Computed values

Zr2InN MAX phase was studied in r2SCAN, where its V/N equals 17.5 Å³ per atom.
Co2Si5O12 in #16 was studied in r2SCAN+U, where its V/N equals 14.0 Å³ per atom.
Measurements on KInSe2 (C2/c) find a volume of 31.17 Å³/atom (diffraction). Within HSEsol, KInSe2 in #122 is found to have a V/N of 31.9 Å³ per atom.
Within PBE, SrV2P2 in I4/mmm is found to have a V/N of 18.4 Å³ per atom.